Simulation summary

Ga3Al3Bi2N4 [Cm]; PET-OMat-S (machine-learned potential); compression modulus: 90 GPa
rhombohedral InGa2AlS6 [R3]; GW (G₀W₀@PBE); calculated lowest direct bandgap: 2.273 eV
trigonal In3GaS4 [P3m1]; PBE+D3(BJ); ρ: 4.509 g cm⁻³; average nearest-neighbor distance ⟨dNN⟩: 2.488 angstrom; lattice parameter along the a axis: 3.798 angstrom; c: 15.99 angstrom; ⟨d⟩ from the S site to its 3 NNs: 2.488 angstrom
trigonal WMoS4 [P-3m1]; rev-vdW-DF2; average volume per atom: 18 Å3/atom
Ba2LaNbO6 [Fm-3m]; PBEsol; minimum optical phonon frequency ω_min at the Γ point (imaginary modes negative): -155.5 cm^-1; ε∞ (isotropic average): 4.890; isotropically averaged refractive index n(λ → ∞): 2.211; birefringence (ne − no): 0.000
GeSnI4, ultrathin sheet, biaxial in-plane strain ε = +0.75%; PBEsol+D3; VBM depth below vacuum: 5.8 eV
orthorhombic TiTaAl6 [Cmmm]; r2SCAN; lattice parameter along the a axis: 5.409 angstrom; cell length b: 8.549 angstrom; c: 5.408 angstrom; ρ: 5.189 g cm⁻³; average nearest-neighbor distance ⟨dNN⟩: 2.700 angstrom
hexagonal Ru5Ni [P-6m2], lattice fixed to that of Ru5Rh; optB88-vdW; density of states within about 0.2 eV of the Fermi energy: 1.014 states/eV per atom
trigonal Cd2HgF6 [P-3m1]; rSCAN; average volume per atom: 13 Å3/atom
trigonal Ti4Ta2CN [P-3m1]; r2SCAN+rVV10; density of states within about 0.2 eV of the Fermi energy: 0.944 states/eV per atom
monoclinic CsRb3Se6 [Cm], -1.5% equibiaxial strain in (001); PBEsol; lattice parameter along the a axis: 10.86 angstrom; cell length b: 7.581 angstrom; c: 7.914 angstrom; ρ: 4.398 g cm⁻³; average nearest-neighbor distance ⟨dNN⟩: 2.811 angstrom; shortest Rb–neighbor distance in the first coordination shell: 3.357 angstrom
monoclinic InPS3 [C2/m], lattice fixed to that of AgPS3; rev-vdW-DF2; calculated lowest direct bandgap: 1.375 eV
cubic SnTe2O6 [Pa-3]; optB86b-vdW (remark: doubtful: it includes the strain energy of another functional's geometry); formation energy per atom: -1.4 eV atom⁻¹
orthorhombic PtGe2 [Pnnm], -1% equibiaxial strain in (100); PBE; average volume per atom: 18 Å3/atom [observed: unstrained PtGe2 (Pnnm): volume = 17.39 Å³/atom (diffraction)]
monoclinic GeSi3C4 [Cm], +2% equibiaxial strain in (001); PBE; density of states within about 0.2 eV of the Fermi energy: 0.155 states/eV per atom; strain energy: 9.027 meV per atom; average of the two in-plane principal stresses (tension taken as positive): 6.193 GPa
tetragonal PbSrTi2O6 [P4/mmm]; PBE; formation energy per atom: -2.7 eV atom⁻¹